Computed values

compound	symmetry	case	functional	remark	result	experiment
WTiS4	Imma	at 20 GPa	AM05	doubtful: the average over energy may be far from the value at the Fermi level itself, and can even change the other way	electronic DOS in a window of about ±0.4 eV centered on the Fermi energy 0.439 states/eV per atom	-
rock-salt ZrP	-	7.5 GPa	optB88-vdW	-	calculated Eg 0.00 eV	-
ordered Sc₀.₅In₀.₅N	R-3m	+3% axial strain in the [1-100] direction	GGA-PBE	-	harmonic mean of the directional hole effective masses 0.423 mₑ; strain energy per atom 9.269 meV/atom; longitudinal stress in uniaxial tension (+) or compression (−) 7.973 GPa	-
Zr₂TiPtSi₄	Pm	-	r²SCAN	-	electronic DOS in a window of about ±0.2 eV centered on the Fermi energy 0.441 states/eV per atom	-
h-MgO	-	8 GPa	r²SCAN	-	volume per atom 10.4 Å³/atom	MgO (Fm-3m) at ambient pressure: volume 9.34 Å³/atom (diffraction)
HfPdSi	Pnma	-	GGA-PBEsol	-	ρ 11.01 g/cm^3; average nearest-neighbor distance ⟨dNN⟩ 2.548 Å; cell parameter a 6.522 Å; cell length b 3.850 Å; c-axis lattice parameter 7.520 Å; average Pd-site bond length (6 nearest neighbors) 2.604 Å	a = 6.57, b = 3.874, c = 7.565 Å (diffraction, on the paper's own axes)
h-BN	P63/mmc	+0.75% biaxial strain in the (0001) plane	LDA	-	calculated Eg 3.30 eV	unstrained BN (hexagonal, P63/mmc): band gap 6.0 eV (direct)
RhCoAu₂	C2/m	-	GGA-PBE	doubtful: it includes the strain energy of another functional's geometry	E_form 0.27 eV atom⁻¹	-
PtNiGeSi	Pmn2₁	-	r²SCAN	-	calculated Eg 0.00 eV	-
WIr	Pm-3m	at the lattice parameters of WAg	GGA-PBE	-	electronic DOS in a window of about ±0.2 eV centered on the Fermi energy 1.789 states/eV per atom; Fermi-surface average of vF 4.077 10⁵ m/s	-
Li₂ZnO₂	P2₁/c	-	GGA-PBE	-	me* 0.49 mₑ	-
CaZrPd₄P₄	C2/m	-	revTPSS	doubtful: it includes the strain energy of another functional's geometry	E_form -0.78 eV atom⁻¹	-
ordered Pb₃P₀.₅As₁.₅	R-3m	ε_biax = +1% in the (0001) plane	LAK	doubtful: the k-mesh, or the interpolation on it, may be too coarse	electronic DOS g(EF) 0.091 states/eV per atom	-
wurtzite InAs	P6₃mc	ε_biax = -2% in the (0001) plane	SevenNet-0 (machine-learned potential)	-	volume per atom 28.9 Å³/atom	unstrained InAs (F-43m): volume 27.79 Å³/atom (diffraction)
rock-salt ZrN	-	10 GPa	SCAN	-	volume per atom 11.6 Å³/atom	ZrN (Fm-3m) at ambient pressure: volume 11.99 Å³/atom (diffraction)
rock-salt CdS	Fm-3m	-	r2SCAN+rVV10	-	total energy per atom referenced to the wurtzite (B4) structure 43.09 meV/atom	-